anti-ThCr2Si2-type Gd2BiO2, biaxially strained by +1% in the (001) plane by HSE06 hybrid DFT → volume per atom 21.2 A^3/atom
Sn3Si6C [Imm2], at 4 GPa by r2SCAN meta-GGA → DOS near EF (about ±0.2 eV) 0.117 states/eV per atom
ordered Ba5Sb0.5P3.5 [No. 5] by PET-OMAD-S (machine-learned potential) → volume per atom 32.6 A^3/atom
MgY2SiO6 [R-3] by PET-OMat-S (machine-learned potential) → Hill-averaged shear modulus GH 80.77 GPa, Hill Young's modulus EH 206.6 GPa, single-crystal elastic constant C11 301.4 GPa, single-crystal elastic constant C12 111.7 GPa, single-crystal elastic constant C13 64.87 GPa, single-crystal elastic constant C33 316.6 GPa
RbLiCdO2 [No. 12], under biaxial strain of +3% in the (001) plane, other dimensions fixed by HSE06 hybrid DFT → theoretical band gap 2.51 eV
Ta2TiRh9 [No. 164] by DFT (PBEsol) → single-crystal elastic constant C33 553.2 GPa, single-crystal elastic constant C44 146.2 GPa, ν_VRH 0.257, polycrystalline longitudinal elastic wave velocity vl 6.170 km s⁻¹, shear sound speed (polycrystalline) 3.527 km s⁻¹, Debye temperature from elastic constants 483.4 K
TeO3 [P6322] by r2SCAN meta-GGA (remark: doubtful: two programs disagree under PBEsol) → formation enthalpy -0.93 eV atom⁻¹ [lab value: TeO3 (R-3c): formation enthalpy -348 kJ/mol (298 K)]
LaSc2Cu [P4mm] by r2SCAN meta-GGA → formation enthalpy -0.03 eV atom⁻¹
Al2GaP3Ge3S3 [No. 157] by r²SCAN+rVV10 → theoretical band gap 1.21 eV
Cd3Zn3S2Se4 [No. 8] by SevenNet-l3i5 (machine-learned potential) → formation enthalpy -0.67 eV atom⁻¹
coesite (SiO2) [No. 15], biaxially strained by +2.4% in the (100) plane by DFT (PBEsol) (remark: without LO-TO splitting) → top zone-centre optical mode 1153 cm⁻¹ [lab value: unstrained SiO2 (rutile (stishovite), P42/mnm): highest zone-centre phonon 967 cm⁻¹ (Raman scattering)]
RhAsSe [No. 198] by DD-RSH-CAM+SOC → theoretical band gap 1.31 eV
VRhZn [No. 129] by LDA (VWN) → theoretical band gap 0.00 eV
Ir2SnPb3 [No. 224], [001]–[110] shear strain: +4.5% by optB88-vdW → shear stress component 0.734 GPa
Y2ZnAl [No. 44] by DFT (PBEsol) → volume per atom 22.3 A^3/atom
Sc4La3GaO12 [No. 2] by TM → formation enthalpy -3.18 eV atom⁻¹
BiSb3In4O12 [No. 6] by r2SCAN meta-GGA → volume per atom 13.5 A^3/atom
ordered Hg0.2Mg0.8Se0.8Te0.2 [No. 44] by vdW-DF3-opt2 → theoretical band gap 1.15 eV
Nb2CuSi2 [Immm] by HSE06 hybrid DFT → DOS near EF (about ±0.2 eV) 0.354 states/eV per atom, Hill-averaged shear modulus GH 113.1 GPa, Hill Young's modulus EH 285.1 GPa, ν_VRH 0.260, polycrystalline longitudinal elastic wave velocity vl 7.052 km s⁻¹, shear sound speed (polycrystalline) 4.015 km s⁻¹
MgSc3Ir2 [No. 123] by PET-MAD-S 1.6 (machine-learned potential) → single-crystal elastic constant C44 54.85 GPa, ν_VRH 0.309, polycrystalline longitudinal elastic wave velocity vl 3.836 km s⁻¹, shear sound speed (polycrystalline) 2.018 km s⁻¹, Debye temperature from elastic constants 250.6 K
Sb2SiO5 [Cmc21] by EV93 → average electronic part of the relative permittivity 4.548, direction-averaged n(0) 2.133
CsCdAs [P4/nmm] by PET-MAD-S 1.6 (machine-learned potential) → compression modulus 20 GPa
Hf3TaN [Pm-3m] by r2SCAN meta-GGA → DOS near EF (about ±0.2 eV) 0.516 states/eV per atom
SrCa2Te3 [No. 71] by DFT (PBEsol) → average electronic part of the relative permittivity 6.643, direction-averaged n(0) 2.577